DFT results

## ZnSnF6 (R-3, No. 148)
mTASK results
calculated smallest valence-to-conduction band gap at the same k-point: 6.273 eV

## orthorhombic BaSi2
MVS results
calculated smallest valence-to-conduction band gap at the same k-point: 1.289 eV
expt.: BaSi2 (Pnma): smallest direct gap = 1.39 eV (film, 500 nm, 295 K, direct absorption edge from photocurrent spectrum)

## LaHS2 (P2_1/m, No. 11), uniaxial strain ∥ [100]: -2%
HISS results
calculated smallest valence-to-conduction band gap at the same k-point: 3.763 eV
E_strain: 1.842 meV per atom
axial stress under uniaxial loading (tensile positive): -1.303 GPa

## CaZrN2 (R-3m, No. 166)
PBEsol results
calculated smallest valence-to-conduction band gap at the same k-point: 0.980 eV

## BaB2SiTe6 (P1), on the lattice of BaB2SiSe6
GLLB-SC results
calculated smallest valence-to-conduction band gap at the same k-point: 1.363 eV

## InAl2N3 (I-4m2, No. 119), (001) biaxial strain, ε = +1%
HSE06 results
calculated smallest valence-to-conduction band gap at the same k-point: 2.925 eV

## ordered Ca0.25Sr0.75S (Cmmm, No. 65)
r2SCAN0 results
calculated smallest valence-to-conduction band gap at the same k-point: 4.383 eV

## ordered Sn0.5Ge0.25Si0.25 (P-4m2, No. 115), at 2 GPa
PBEsol results
remark: doubtful: the gap is so narrow that the bands may be crossed or inverted
calculated smallest valence-to-conduction band gap at the same k-point: 0.113 eV

## K2HfF4BrCl (Cm, No. 8), at 1.5 GPa
HSE06 results
calculated smallest valence-to-conduction band gap at the same k-point: 6.690 eV

## InAl2NAs2 (Imm2, No. 44), same cell size and shape as InAl2NP2
PBEsol results
calculated smallest valence-to-conduction band gap at the same k-point: 0.282 eV

## ordered Ga0.875Al0.125S (P3m1, No. 156)
evGW@r2SCAN results
calculated smallest valence-to-conduction band gap at the same k-point: 3.469 eV

## B2PSb (P-4m2, No. 115), same cell size and shape as B2PAs
HSE06 results
calculated smallest valence-to-conduction band gap at the same k-point: 1.257 eV

## ordered Ga0.75Al0.25P0.75Sb0.25 (Amm2, No. 38), same cell size and shape as Ga3AlAs3Sb
WC results
calculated smallest valence-to-conduction band gap at the same k-point: 0.204 eV

## antifluorite Mg2Ge (Fm-3m, No. 225)
HSE06 results
calculated smallest valence-to-conduction band gap at the same k-point: 1.826 eV
expt.: smallest direct gap = 1.64 eV (antifluorite, E0 transition at k = 0, tentative assignment, electroreflectance)

## ordered Cd0.5Hg0.5S (I-42d, No. 122), under biaxial strain of +1.5% in the (100) plane, other dimensions fixed
r2SCAN-L results
calculated smallest valence-to-conduction band gap at the same k-point: 0.382 eV

## layered hexagonal MgMoN2
B3PW91 results
calculated smallest valence-to-conduction band gap at the same k-point: 2.797 eV

## InGaO3 (Cmc2_1, No. 36), uniaxial strain ∥ [100]: +1.5%
HSE06+D3(BJ) results
calculated smallest valence-to-conduction band gap at the same k-point: 3.419 eV
E_strain: 1.738 meV per atom
axial stress under uniaxial loading (tensile positive): 2.997 GPa
expt.: unstrained InGaO3 (β-Ga2O3 type, C2/m): band gap = 3.3 eV (approximate)

## RhGaS (Pmn2_1, No. 31), uniaxial strain ∥ [010]: -1%
HSE06 results
calculated smallest valence-to-conduction band gap at the same k-point: 1.128 eV
E_strain: 0.982 meV per atom
axial stress under uniaxial loading (tensile positive): -1.941 GPa

## MgAl2GeN4 (I-42m, No. 121), (100) biaxial strain, ε = +3%
HSE06 results
calculated smallest valence-to-conduction band gap at the same k-point: 4.313 eV

## ordered Mg0.25Cd0.75Te (R3m, No. 160)
r2SCAN+SOC results
calculated smallest valence-to-conduction band gap at the same k-point: 1.202 eV

## TlMgInI2Br4 (C2, No. 5)
DD-PBE0+SOC results
calculated smallest valence-to-conduction band gap at the same k-point: 3.598 eV

## GeC (R-3m, No. 166), (10-10) biaxial strain, ε = -1.5%
GFN1-xTB (tight binding) results
calculated smallest valence-to-conduction band gap at the same k-point: 1.562 eV

## MgZrIrIn (F-43m, No. 216), (001) biaxial strain, ε = +3%
LAK results
calculated smallest valence-to-conduction band gap at the same k-point: 1.525 eV

## RbPtO6Cl (P312, No. 149), uniaxial strain ∥ [0001]: -1%
r2SCAN0+SOC results
calculated smallest valence-to-conduction band gap at the same k-point: 4.377 eV

## PtS2 (R-3m), -1.2% biaxial strain in the (0001) plane
r2SCAN+D3(BJ) results
calculated smallest valence-to-conduction band gap at the same k-point: 1.270 eV

## AgP2 (P2_1/c, No. 14), under biaxial strain of +2% in the (100) plane, other dimensions fixed
GW (G0W0 from r2SCAN) results
calculated smallest valence-to-conduction band gap at the same k-point: 1.177 eV

## CCl2F2 (Fdd2, No. 43), at 3 GPa
HSE06+D3(BJ) results
calculated smallest valence-to-conduction band gap at the same k-point: 7.312 eV

## Sr2CdO3 (Imm2, No. 44)
HSE06 results
calculated smallest valence-to-conduction band gap at the same k-point: 3.273 eV

## HfO2 (P4_2/nmc, No. 137), uniaxial strain ∥ [001]: +4.5%
HLE17 results
calculated smallest valence-to-conduction band gap at the same k-point: 5.049 eV
expt.: unstrained HfO2 (monoclinic, P21/c): smallest direct gap = 5.61 eV (powder, 300 K, diffuse reflectance)

## SrTiSi2O7 (Cmcm, No. 63), uniaxial strain ∥ [001]: +0.75%
GW (G0W0 from HSE06) results
calculated smallest valence-to-conduction band gap at the same k-point: 7.457 eV

## BaSiN2 (I-42d), +2.4% biaxial strain in the (110) plane, other dimensions held
RS-DDH results
calculated smallest valence-to-conduction band gap at the same k-point: 3.836 eV
expt.: unstrained BaSiN2 (Cmce): band gap = 4.1 eV (powder, diffuse reflectance)

## ordered Mg0.75Hg0.25Te (P-43m, No. 215), under uniaxial strain of +3% in the [001] direction, other dimensions fixed
HSE06 results
calculated smallest valence-to-conduction band gap at the same k-point: 1.848 eV
E_strain: 4.626 meV per atom
axial stress under uniaxial loading (tensile positive): 1.435 GPa